Computed values

HfCo4Ge6 [I-42m] / DFT (PBEsol) / V/N: 15 Å3/atom
ZrHf₂GeS₈ [#65] / SevenNet-l3i5 (machine-learned potential) / V/N: 22 Å3/atom
UGeSe [I4/mmm] / hybrid DFT (HSE06) / V/N: 22 Å3/atom; vs observed: volume = 21.87 Å³/atom (diffraction)
ordered CdS₀.₈Se₀.₂ [#160], biaxially strained by -0.5% in the (0001) plane / PET-OMAD-S (machine-learned potential) / V/N: 25 Å3/atom